First-principles data

Ga$_{3}$AlSbPAs$_{2}$ (#6) by PBE0@PBE → theoretical smallest direct gap 1.892 eV
LiAsF6 (R-3) by PBE0@PBE → theoretical smallest direct gap 8.365 eV
Sc$_{6}$InN$_{7}$ (#166), biaxial ε$_{∥}$ = +1.5%, (0001) plane by DFT (PBE) → theoretical smallest direct gap 1.268 eV
P$_{2}$Se$_{3}$ (#14), +1.2% uniaxial deformation along [100] by revPBE+D3(BJ) → theoretical smallest direct gap 0.925 eV
SnBr4 (P21/c), +1.5% shear strain between [010] and [001] by rev-vdW-DF2 → theoretical smallest direct gap 2.211 eV
LaHfNO$_{2}$ (#24) by HSE06@PBE → theoretical smallest direct gap 3.981 eV [experiment: LaHfNO2 (Pnma): band gap 3.35 eV]
Cd4HgS2Te3 (Cm), +2% biaxial strain in the (100) plane, other dimensions held by HSE06@PBE → theoretical smallest direct gap 0.692 eV
pyrochlore La$_{2}$Sn$_{2}$O$_{7}$ by PBE0@PBE → theoretical smallest direct gap 5.145 eV [experiment: optical gap 3.93 eV (cubic, hydrothermal powder, 13 nm crystallites, from absorption edge, UV-vis diffuse reflectance)]
NaYGe2O6 (P4/mmm) by HSE06@PBE → theoretical smallest direct gap 3.595 eV
K2ClBr (R-3m) by HSE06@PBE → theoretical smallest direct gap 5.614 eV
Pb$_{2}$SSe (#38) by PBE0 → theoretical smallest direct gap 2.087 eV [experiment: PbS0.5Se0.5 (alloy, Fm-3m): band gap 0.33 eV (300 K)]
Cs4GaNbBr12 (R-3m), -0.5% uniaxial strain along [1-100] by DFT (PBE) → theoretical smallest direct gap 0.354 eV
SnGeS$_{4}$ (#82), +1.6% uniaxial deformation along [100] by PBE0@PBE → theoretical smallest direct gap 3.792 eV
Ba$_{3}$ZrTi$_{2}$O$_{9}$ (#38) by HSE06 hybrid DFT → theoretical smallest direct gap 4.519 eV
K$_{2}$NaGaP$_{2}$ (#72), +3% axial strain along [010] at fixed cross-section by HSE06@PBE → theoretical smallest direct gap 1.833 eV
chalcopyrite CuGaSe2 (I-42d), +1% uniaxial strain along [110] by PBE+rVV10L → theoretical smallest direct gap 0.162 eV [experiment: unstrained CuGaSe2 (chalcopyrite, I-42d): band gap 1.68 eV]
half-Heusler LuNiBi (F-43m) by HSE06 hybrid DFT → theoretical smallest direct gap 0.910 eV
GeSi$_{2}$O$_{6}$ (#21), biaxial ε$_{∥}$ = -1.5%, (001) plane by HSE06@PBE → theoretical smallest direct gap 6.593 eV
Cs$_{3}$Sb$_{2}$Cl$_{9}$ (#164), cell parameters taken from Cs$_{3}$Sb$_{2}$Br$_{9}$ by HSE06@PBE → theoretical smallest direct gap 3.448 eV [experiment: unstrained Cs3Sb2Cl9 (orthorhombic beta phase, Pnma): optical gap 2.98 eV (UV-vis diffuse reflectance)]
CNH6F, sheet by HSEsol → theoretical smallest direct gap 6.894 eV
ZrO$_{2}$ (#137), under 1.5 GPa pressure by GW (G0W0@LDA) (remark: doubtful: the result may have an error that comes from the set-up or the analysis) → theoretical smallest direct gap 5.713 eV [experiment: ZrO2 (tetragonal, P42/nmc): smallest direct gap 5.87 eV (film, nanostructure, 5 nm layers in Al2O3 nanolaminate, Al2O3 absorption subtracted, optical transmission and reflection)]
rock-salt BaSe (Fm-3m), +2.4% biaxial strain in the (001) plane by GW (G0W0@PBE) → theoretical smallest direct gap 3.504 eV [experiment: unstrained BaSe (NaCl structure, Fm-3m): smallest direct gap 3.66 eV (2 K, at X)]
MoS$_{2}$, freestanding sheet, uniaxial strain of +0.5% in the sheet plane, transverse to the shortest primitive vector by DFT (PBE) → theoretical smallest direct gap 1.663 eV
chalcopyrite MgSnAs$_{2}$ (#122) by HSE06@PBE → theoretical smallest direct gap 1.156 eV
HfSnO4 (Cmmm), +0.5% biaxial strain in the (001) plane by GW (G0W0@PBE) → theoretical smallest direct gap 3.873 eV
LiO$_{4}$I, freestanding sheet by DFT (PBEsol) → theoretical smallest direct gap 2.937 eV
Li$_{2}$SnWSe$_{6}$ (#146) by DFT (PBE) → theoretical smallest direct gap 0.191 eV
Sc$_{2}$AlN$_{3}$ (#15), biaxial ε$_{∥}$ = +0.5%, (100) plane by DFT (PBE) → theoretical smallest direct gap 1.561 eV
Ge$_{3}$Si$_{7}$ (#8), biaxial ε$_{∥}$ = +2%, (100) plane by PBE0@PBE → theoretical smallest direct gap 2.071 eV
GaB3N3P (P3m1), on the lattice of AlB3N3P by HSE06@PBE → theoretical smallest direct gap 1.762 eV
GeSi$_{7}$ (#38), under 6 GPa pressure by GLLB-SC → theoretical smallest direct gap 0.868 eV
RbInClBr (P4mm) by HSE06@PBE → theoretical smallest direct gap 3.684 eV